CH2ClF (P21) by rev-vdW-DF2 → atomic volume 13.4 Å3/atom; vs observed: volume = 13.39 Å³/atom (30 K, diffraction)
RaSi7P10 (P1) by DFT-r2SCAN → atomic volume 20.9 Å3/atom
spinel CoGa2O4 by DFT-HSE06 → atomic volume 10.4 Å3/atom
scheelite ZrGeO4 by DFT-r2SCAN → atomic volume 10.5 Å3/atom; vs observed: volume = 10.41 Å³/atom (diffraction)